Ba3Ir2CoO9 (P63/mmc): theory against experiment

### Lattice constant c
| source | value | notes |
|---|---|---|
| PBE+U | 14.25 Å | calculated |
| experiment | 14.295 Å | 6-layer polytype, 295 K, synchrotron powder XRD |

### Lattice constant a
| source | value | notes |
|---|---|---|
| PBE+U | 5.788 Å | calculated |
| experiment | 5.764 Å | 6-layer polytype, 295 K, synchrotron powder XRD |